Calculated properties

- Fe$_{4}$C$_{2}$AsSe (P-6m2): r2SCAN+rVV10 average volume per atom 11 Å³ per atom
- ScSe$_{3}$ (Cmcm), under uniaxial strain of +1.2% in the [010] direction: rev-vdW-DF2 average volume per atom 21 Å³ per atom
- Cu$_{2}$HPSe$_{4}$ (P1): HSE06 average volume per atom 20 Å³ per atom
- Hf2TaS5Te (P3m1): rVV10 average volume per atom 23 Å³ per atom
- ordered In$_{0.4}$Al$_{0.6}$As$_{0.2}$P$_{0.8}$ (R3m): PET-MAD-S 1.6 (machine-learned potential) average volume per atom 23 Å³ per atom
- ZrRuCoAl (F-43m): TM average volume per atom 14 Å³ per atom
- KLuS$_{2}$ (P6$_{3}$/mmc): PBEsol average volume per atom 24 Å³ per atom; vs lab value: KLuS2 (R-3m): volume 24.61 Å³/atom (301 K, diffraction)
- CO$_{2}$ (Pa-3), at a pressure of 2 GPa: PET-OMAD-S+D3(BJ) (machine-learned potential) average volume per atom 12 Å³ per atom; vs lab value: CO2 (Pa-3) at ambient pressure: volume 14.82 Å³/atom (150 K, diffraction)
- ordered Mg$_{0.5}$Cd$_{0.5}$Y$_{3}$Al$_{2}$ (P4/mmm): MACE-MPA-0 (machine-learned potential) average volume per atom 25 Å³ per atom
- La$_{2}$Ir$_{3}$GaSi$_{4}$ (P-4m2), at a pressure of 3 GPa: r²SCAN average volume per atom 18 Å³ per atom
- Lu$_{3}$PbC (Pm-3m): PBEsol average volume per atom 21 Å³ per atom
- In3Ga2As3Sb2 (Imm2): PBEsol average volume per atom 28 Å³ per atom
- stannite Cu2ZnGeSe4 (I-42m), +1% biaxial strain in the (100) plane: SevenNet-0+D3(BJ) (machine-learned potential) average volume per atom 22 Å³ per atom; vs lab value: unstrained Cu2ZnGeSe4 (I-42m): volume 21.73 Å³/atom (diffraction)
- Ti$_{4}$PtNiAl$_{6}$ (Imm2): r²SCAN average volume per atom 15 Å³ per atom
- Ti4Al3 (P6/mmm): PBEsol average volume per atom 16 Å³ per atom
- RbGdS$_{2}$ (P6$_{3}$/mmc): PBEsol average volume per atom 27 Å³ per atom; vs lab value: RbGdS2 (R-3m): volume 27.92 Å³/atom (293 K, diffraction)
- Fe$_{2}$Co$_{2}$Ni$_{5}$Au$_{3}$ (Cm): EAM (force field) average volume per atom 13 Å³ per atom
- Cs2RbIrO6 (Fm-3m): MACE-MPA-0 (machine-learned potential) average volume per atom 21 Å³ per atom
- P (Immm), at 4 GPa: rev-vdW-DF2 average volume per atom 14 Å³ per atom; vs lab value: P (Cmce) at ambient pressure: volume 19.03 Å³/atom (293 K, diffraction)
- CsRbK4I6 (C2/m): PBEsol average volume per atom 46 Å³ per atom
- TaCoPd$_{6}$ (P-6m2): PET-OMat-S (machine-learned potential) average volume per atom 15 Å³ per atom
- C$_{20}$H$_{8}$Cl$_{4}$N$_{2}$ (P2$_{1}$/c): rVV10 average volume per atom 12 Å³ per atom; vs lab value: volume 11.88 Å³/atom (150 K, diffraction)
- GaO (Imm2): PBEsol average volume per atom 15 Å³ per atom
- MgHg$_{2}$Zn$_{3}$Te$_{6}$ (P3m1), (10-10) biaxial strain, ε = -3.6%: HSE06 average volume per atom 31 Å³ per atom
- Zr$_{2}$V$_{2}$B$_{3}$ (C2/m): PET-OMAD-S (machine-learned potential) average volume per atom 13 Å³ per atom
- Au$_{5}$Zn$_{4}$Sn (P4/mmm): PET-OMat-S (machine-learned potential) average volume per atom 17 Å³ per atom
- BAl$_{3}$P$_{3}$As (P3m1): PBEsol+D3 average volume per atom 19 Å³ per atom
- Sb4Te3 (R-3m), -1.5% biaxial strain in the (0001) plane: SevenNet-l3i5+D3(BJ) (machine-learned potential) average volume per atom 31 Å³ per atom; vs lab value: unstrained Sb4Te3 (R-3m): volume 31.50 Å³/atom (293 K, diffraction)
- Ba$_{3}$SeO$_{6}$ (R-3): PBEsol average volume per atom 16 Å³ per atom
- V3GaC (Cmcm), at 6 GPa: TM average volume per atom 12 Å³ per atom
- K$_{2}$PuCl$_{6}$ (C2/m): HSE06 average volume per atom 34 Å³ per atom; vs lab value: volume 31.14 Å³/atom (diffraction)
- C$_{16}$H$_{6}$F$_{4}$N$_{2}$O$_{2}$ (P2$_{1}$/c): r2SCAN+D3(BJ)-ATM average volume per atom 10 Å³ per atom; vs lab value: volume 10.29 Å³/atom (100 K, diffraction)